DFT results

With DFT-PBE, we obtain for Cu2GaInS4 (I-4) a volume of 20.5 Å3/atom.
Calculations on CsCl-type RuTi (ε_[110] = +2.4%, uniaxial) with PET-OMat-S (machine-learned potential) yield a volume of 14.8 Å3/atom. When unstrained RuTi (Pm-3m) is measured, the volume is 14.42 Å³/atom (diffraction).
With PET-OMat-S (machine-learned potential), we obtain for Cu2Sc (I4/mmm) a volume of 15.1 Å3/atom.
Calculations on NbO8TaV2 (C2/m) (ε_[100] = +3%, uniaxial) with DFT-PBE yield a volume of 11.3 Å3/atom.
Calculations on AlGaIn2N4 (P3m1) (P = 9 GPa) with revPBE yield a volume of 13.1 Å3/atom.
Calculations on HgO6Pt3 (Cmmm) with DFT-r2SCAN yield a volume of 12.0 Å3/atom.
With DFT-PBE, we obtain for Mg2SSe (P-4m2) a volume of 24.9 Å3/atom.
Calculations on TaSiCSn (Pmm2) with DFT-PBEsol yield a volume of 16.6 Å3/atom.
Calculations on Ga2InO6Sc (R3) (-1% isotropic strain within the (0001) plane) with DFT (LDA) yield a volume of 10.4 Å3/atom.
Calculations on AlIn2N5Y2 (R-3m) with MACE-MPA-0+D3(BJ) (machine-learned potential) yield a volume of 12.5 Å3/atom.
With DFT-PBE, we obtain for LaLuRu6Si4 (P6/mmm) (P = 4.5 GPa) a volume of 16.1 Å3/atom.
With r2SCAN+D4, we obtain for c-In2O3 a volume of 13.0 Å3/atom. As measured, it has a volume of 12.94 Å³/atom (diffraction).